Calculated properties

HISS gives tetragonal Mg2PtSiSr (#107) a D(E) averaged from about 0.2 eV below to about 0.2 eV above EF of 0.278 states/eV per atom.
HSE06 predicts that Cr4Al (C2/m) has a theoretical band gap of 0.00 eV.
HSE06 predicts that SrZrO3 (Pnma) (-1% biaxial strain in the (001) plane) has a theoretical smallest direct gap of 5.373 eV.
PBEsol predicts that tetragonal CuHf2In (#123) (remark: without LO-TO splitting) has a top zone-centre optical mode of 167 cm^-1.
PET-MAD-S 1.6 (machine-learned potential) predicts that In2Al2PBi3 (P3m1) (on the lattice of In2Al2PSb3) has a lowest Γ-point phonon frequency excluding acoustic modes (imaginary reported as negative) of 18.04 cm^-1.
PBEsol gives monoclinic P4Sr3Zn2 (#12) a V/N of 22.1 A^3/atom.
mBEEF predicts that tetragonal Hf2HgTi (#123) has a V/N of 19.7 A^3/atom.
TPSSh gives hexagonal Na3Sb (#194) (at 8 GPa) a theoretical band gap of 1.75 eV. Experiment gives Na3Sb (α, P63/mmc) at ambient pressure a band gap of 1.1 eV.
LDA predicts that cubic Mg2Si (#225) (+3% shear strain between [001] and [110]) has an E(ε) − E(0) of 2.870 meV/atom and a tangential stress of 1.443 GPa.
PBEsol gives α-GeTe (remark: without LO-TO splitting) a top zone-centre optical mode of 119 cm^-1. When it is measured, the highest zone-centre phonon is 123 cm⁻¹ (Raman).
PET-MAD-S 1.6 (machine-learned potential) predicts that trigonal Hg2MgSSe2 (#156) has a ΔEf of -0.67 eV per atom.
PBEsol gives RbTaF6 (Fm-3m) a lowest Γ-point phonon frequency excluding acoustic modes (imaginary reported as negative) of 19.80 cm^-1, a ⟨ε∞⟩ of 1.709, a mean long-wavelength refractive index of 1.307 and a linear birefringence (e-ray index minus o-ray index) of 0.000.
PBEsol gives K2H6GeO6 (R-3) (remark: doubtful) an orientationally averaged effective hole mass (harmonic average) of 4.246 m_0.
PBEsol gives tetragonal As2In4PSb (#121) (remark: without LO-TO splitting) a top zone-centre optical mode of 305 cm^-1.
HSE06 predicts that tetragonal Cl4CsH2Rb (#97) has a theoretical smallest direct gap of 6.691 eV.
rMS-RPBEl gives ScMnCuPt (F-43m) a D(E) averaged from about 0.2 eV below to about 0.2 eV above EF of 0.553 states/eV per atom, a Fermi velocity averaged over the Fermi surface of 5.964 10⁵ m/s, a degree of spin polarisation around EF of -9.17 % and a largest single-site spin moment (m_max) of 4.066 μB.